Computed values

Calculations on LaTe3 (lanthanum tritelluride) (Cmcm) with G₀W₀@r2SCAN yield an inelastic mean free path of electrons at 5 eV by G0W0 of 1.8 nm, a lifetime of holes at 2 eV by G0W0 of 9.0 fs and an inelastic mean free path of holes at 2 eV by G0W0 of 3.7 nm.

With r2SCAN, we obtain for CsHoZnTe3 (Cmcm) a lattice thermal conductivity in its best direction at 300 K by the Boltzmann equation in r2SCAN of 1.50 W/(m K).

With r2SCAN, we obtain for the (131) surface of Y3InO6 (Cmc21) a surface energy of 1.3 J/m2.

Calculations on Cd2Zn2TeS3 (C2) with r2SCAN+rVV10 yield a density of 5.00 g/cm³, an energy above competing phases of 55 meV/atom and a cohesive energy of 2.98 eV/atom.

With r2SCAN, we obtain for ScInS3 (R3c) a bulk modulus of 85 GPa.

With r2SCAN+U, we obtain for KTi(HPO4)(PO4) (Pc) a density of 2.64 g/cm³ and an energy above competing phases of 77 meV/atom.

With r2SCAN0, we obtain for Cd3BeTe4 (P-43m) an electronic permittivity of 6.65, a lowest optical vibration at Γ of 41 cm⁻¹ and a highest vibration at Γ, with the longitudinal shift of 410 cm⁻¹.

With r2SCAN+rVV10, we obtain for SrSbBr (C2/m) a volume of 30 Å³/atom.

With r2SCAN, we obtain for Ti5VC3 (C2/m) a ratio of the second-greatest to the greatest of the three principal plasma energies of 0.85, a share of sunlight that a flat surface absorbs of 47 %, a transmittance of daylight through a film 10 nm thick of 29 %, a plasmonic quality −ε1/ε2 at 633 nm of 0.00, a reflectance at 633 nm of 50 % and a contrast of the reflectance between polarisations at 633 nm of 7 points.

Calculations on Sr3Se2S (Cc) (temperature: 300, grain: 20) with Boltzmann equation in PBEsol yield a mean lattice thermal conductivity at 300 K by the Boltzmann equation in PBEsol of 2.36 W/(m K), a lattice thermal conductivity in its worst direction at 300 K by the Boltzmann equation in PBEsol of 2.19 W/(m K), a ratio of the best direction's lattice thermal conductivity to the worst's at 300 K by the Boltzmann equation in PBEsol of 1.13, a mean width of the phonons, as a share of their frequency, at 300 K by the Boltzmann equation in PBEsol of 2.05 % and a mean lattice thermal conductivity in grains of 20 nm at 300 K by the Boltzmann equation in PBEsol of 1.42 W/(m K).

With r2SCAN, we obtain for LiRhGeO4 (101) (Imma) a surface energy of 1.3 J/m2.

Calculations on PbLa2S4 (I-42d) with r2SCAN+rVV10 yield a formation energy of -2.0 eV/atom.

Calculations on CaRu2O6 (11-22) (P-31m) with r2SCAN yield a surface energy of 1.0 J/m2.

With r2SCAN+DMFT at 600 K, we obtain for VS3 (P21/m) (double counting: following, kelvin: 600) a magnetic ions' share of the states at the poorer edge of the gap by DMFT, taken as 0 if there is no gap or a wide band sets it of 0.00 %.

With r2SCAN, we obtain for NiSi3P4 (I-42m) a volume of 17 Å³/atom. Measurements on NiSi3P4 (I-42m) find a volume of 17.22 Å³/atom (diffraction).

With r2SCANh, we obtain for MgHgSe2 (I-42d) a calculated least direct gap of 1.73 eV, a calculated band gap with spin-orbit coupling of 1.63 eV, a density of 5.75 g/cm³ and an energy above competing phases of 12 meV/atom.

With r2SCAN+rVV10, we obtain for TiSnO4 (110) (I4_1md) a surface energy of 1.4 J/m2.

Calculations on BiS2 (bismuth disulfide) (C2/m) with r2SCAN+rVV10 yield a density of 6.29 g/cm³, an energy above competing phases of 11 meV/atom and a cohesive energy of 3.27 eV/atom.

Calculations on orthorhombic zinc silicon nitride (Pna2_1) with G0W0 with spin-orbit coupling yield a calculated band gap of 5.2 eV.

Calculations on Sr4SnN4 (C2/c) with r2SCAN yield an electronic permittivity by r2SCAN of 5.83.

With PBEsol, we obtain for ScTaC (P-3m1) a volume of 15 Å³/atom.

With AMSET without the carriers' screening of phonons (r2SCAN's bands fitted to HSE06's, with spin-orbit coupling), we obtain for Mg2HgZn2Se5 (I-4m2) a share of polar phonons in the pure crystal's scattering of holes at 600 K of 95 %, a ratio of the best axis's peak power factor with holes at 600 K by AMSET to the worst axis's at that doping of 22.4, a peak power factor with holes at 600 K by AMSET along the best axis of 7.8 μW/(cm K²), a conductivity with 10¹⁹ holes per cm³ at 600 K by AMSET of 6 S/cm and a mobility with 10¹⁹ holes per cm³ at 600 K by AMSET of 3 cm²/(V s).

Calculations on SrWN3 (P1) with r2SCAN yield a formation energy of -0.8 eV/atom.

Calculations on ScMn6Ge6 (P6/mmm) with r2SCAN yield a calculated band gap of 0.0 eV.